Simulation summary

We ran rev-vdW-DF2 on a nanosheet of SnBiSbTe4 (R3m, No. 160) (2-layer stack) (remark: doubtful) and found that its ionization potential (IP) is 5.04 eV.

When the (110) surface of zinc-blende GaN (F-43m) (9.7 Å film) is calculated with vdW-DF-cx, the ionization potential (IP) is 5.88 eV. Measurements on GaN (P63mc) find an ionisation energy of 7.5 eV (p-type; sum of electron affinity and band gap).

We ran DFT-PBE on hafnium dioxide(100) (P4_2/nmc, No. 137) (3.6-Å-thick slab) and found that its ionization potential (IP) is 6.23 eV.

We ran PBE+D3(BJ) on the (010) surface of Ga2AlN3 (Imm2) (4.7 Å film) and found that its ionization potential (IP) is 5.36 eV.

We ran DFT (LDA) on a nanosheet of α-germanium(II) selenide (2-layer stack) and found that its ionization potential (IP) is 4.78 eV. Experimentally, GeSe (orthorhombic (GeS-type, Pnma)) has an ionisation energy of 5.47 eV (photoemission).

We ran DFT-PBE on a neutral Te vacancy (next to 3 Ge and 3 Sb) in a sheet of GeSb2Te4 (28-atom cell) (remark: doubtful) and found that its ionization potential (IP) is 5.19 eV.

When the (11-20) surface of CuInSSe (R3m) (6.0 Å film) is calculated with DFT-PBE, the ionization potential (IP) is 4.86 eV.

When Al2PAs(11-20) (R3m, No. 160) (9.9-Å-thick slab) is calculated with DFT (LDA), the ionization potential (IP) is 5.54 eV.

We ran DFT-PBEsol on lithium gallium disulfide(100) (Pmn2_1, No. 31) (9.5-Å-thick slab) and found that its ionization potential (IP) is 6.11 eV.

We ran HSE06@PBE on a nanosheet of SnGeSe2S2 and found that its ionization potential (IP) is 6.44 eV.

We ran PBE+D3 on a nanosheet of α-tin(II) oxide (2-layer stack) and found that its ionization potential (IP) is 4.50 eV. Experiment gives SnO (P4/nmm) an ionisation energy of 4.65 eV (film, p-type, measured in air, photoelectron spectroscopy in air).

We ran DFT-PBE on chalcopyrite copper aluminium disulphide(110) (5.7-Å-thick slab) and found that its ionization potential (IP) is 5.70 eV.

When the (11-20) surface of akimotoite (magnesium metasilicate) (9.4-Å-thick slab) is calculated with DFT (LDA), the ionization potential (IP) is 7.00 eV.

When the (101) surface of β-BaZn2As2 (I4/mmm) (7.8 Å film) is calculated with r2SCAN+D3(BJ), the ionization potential (IP) is 4.65 eV.

When elemental silicon(001) (C2/m, No. 12) (d_slab = 4.7 Å, hydrogen termination) is calculated with DFT (LDA), the ionization potential (IP) is 5.36 eV.

We ran DFT-PBEsol on the (0001) surface of InCu3O2 (R-3m) (6.5 Å film) and found that its ionization potential (IP) is 4.79 eV.